First-principles data

rock-salt potassium fluoride by SevenNet-l3i5+D3(BJ) (machine-learned potential) → volume 19.1 Å³/atom [measured: volume = 19.11 Å³/atom (diffraction)]
TaPO5 (P4/nmm, No. 129) by MACE-MPA-0 (machine-learned potential) → volume 12.2 Å³/atom [measured: TaPO5 (P21/c): volume = 14.08 Å³/atom (diffraction)]
molybdenum tungsten oxide (MoW2O9) (Cmmm, No. 65) by PET-OMAD-S (machine-learned potential) → volume 15.0 Å³/atom
CoAuGe2 (Pmn21) by GGA-PBE → volume 16.0 Å³/atom
orthorhombic nickel monogermanide (Pnma, No. 62) by SevenNet-l3i5 (machine-learned potential) → volume 13.6 Å³/atom [measured: volume = 13.40 Å³/atom (diffraction)]
Pb4TeS3 (Pm-3m, No. 221) by rev-vdW-DF2 → volume 30.1 Å³/atom
HfGeSi2O8 (C2, No. 5) by GGA-PBE → volume 18.1 Å³/atom
barium calcium ruthenium oxide (BaCaRu2O6) (Fm-3m, No. 225) by r²SCAN → volume 12.4 Å³/atom
intermetallic Cr3Fe (Fm-3m, No. 225) by GGA-PBE (remark: not the ground state) → volume 11.4 Å³/atom
B2 GdZn by GGA-PBE → volume 23.5 Å³/atom [measured: volume = 23.68 Å³/atom (diffraction)]
Sn3GeO8 (C222, No. 21) by revTPSS → volume 13.1 Å³/atom
hafnium tin selenide (HfSnSe4) (C2/m, No. 12) by PBE+D3(BJ) → volume 25.1 Å³/atom